{"compound": "matlockite (PbClF)", "method": "optB86b-vdW", "computed band gap [eV]": 3.46, "experiment": "optical gap 4.59 eV (single crystal, transmission edge)"}
{"compound": "Sr(ClO2)2", "space_group": "Ccce", "method": "HSE", "computed band gap [eV]": 4.05}
{"compound": "H1 I1 In2 Se3", "space_group": "Cm", "method": "r²SCAN+rVV10", "computed band gap [eV]": 1.09}
{"compound": "C1 N4 Ti1 Zr1", "space_group": "P3m1", "method": "HSE", "computed band gap [eV]": 2.28}
{"compound": "InTaOF4", "space_group": "C2", "method": "HSE", "computed band gap [eV]": 4.08}
{"compound": "F2 H4 K1 Na5", "space_group": "C2/m", "method": "HSE", "computed band gap [eV]": 4.48}
{"compound": "Nowotny–Juza LiZnAs", "method": "HSE", "computed band gap [eV]": 1.64, "experiment": "band gap 1.51 eV"}
{"compound": "tetragonal BiOI", "space_group": "P4/nmm", "method": "HSE", "computed band gap [eV]": 2.33, "experiment": "band gap 1.76 eV"}